Simulation summary

Within PET-OMAD-S (machine-learned potential), InAg$_{2}$Au (#123) is found to have a bulk modulus B$_{0}$ of 100 GPa.
TaHf$_{3}$CN$_{3}$ (#47) was studied in DFT-PBEsol (remark: without LO-TO splitting), where its highest Γ-point phonon frequency equals 629 cm⁻¹.
Within PET-OMAD-S (machine-learned potential), AlGaBeSe$_{4}$ (#82) is found to have a C$_{44}$ of 40.77 GPa, a polycrystalline Poisson's ratio ν (Hill average) of 0.242, a longitudinal sound speed in the polycrystalline material of 4.401 km/s, a polycrystalline transverse sound velocity of 2.569 km/s and a Debye temperature (elastic) of 302.9 K.
NbNS (#14) was studied in DFT-PBEsol, where its heat of formation equals -0.91 eV per atom.
Within DFT (r2SCAN), V$_{2}$YLaO$_{8}$ (#119) (pressurized to 6 GPa) (remark: without LO-TO splitting) is found to have a highest Γ-point phonon frequency of 941 cm⁻¹.
Zn$_{3}$HgCd$_{2}$S$_{6}$ (#156) was studied in DFT-PBEsol, where its C$_{13}$ equals 47.17 GPa, its C$_{33}$ equals 124.3 GPa, its C$_{44}$ equals 19.96 GPa, its polycrystalline Poisson's ratio ν (Hill average) equals 0.346, its longitudinal sound speed in the polycrystalline material equals 4.374 km/s and its polycrystalline transverse sound velocity equals 2.123 km/s.
Within PET-OMat-S (machine-learned potential), ordered Ca$_{2}$AuAs$_{0.5}$P$_{0.5}$ (#10) (remark: without LO-TO splitting) is found to have a highest Γ-point phonon frequency of 257 cm⁻¹.
TiBaO$_{3}$ (#20) was studied in DFT-PBEsol, where its volume equals 13.0 Å³ per atom. Measurements on TiBaO3 (R3m) find a volume of 12.84 Å³/atom (diffraction).
CaSrNI (#186) was studied in DFT-PBEsol (remark: without LO-TO splitting), where its highest Γ-point phonon frequency equals 438 cm⁻¹.
Within SevenNet-l3i5+D3(BJ) (machine-learned potential), NbSe2Br2 (P-1) is found to have a volume of 25.6 Å³ per atom. Experimentally, it has a volume of 26.08 Å³/atom (293 K, diffraction).
Within DFT-PBEsol, BiCd$_{2}$SbO$_{6}$ (#148) is found to have a C$_{13}$ of 83.47 GPa, a C$_{33}$ of 121.9 GPa, a C$_{44}$ of 55.76 GPa, a polycrystalline Poisson's ratio ν (Hill average) of 0.309, a longitudinal sound speed in the polycrystalline material of 5.005 km/s and a polycrystalline transverse sound velocity of 2.632 km/s.
Within DFT-PBEsol, TeSe3O8 (C2) (remark: doubtful: the cell and its end members may not have kept one structure) is found to have an energy relative to the composition-weighted average of TeO$_{2}$ and SeO$_{2}$ in their P41212 forms of -7.4 meV per atom.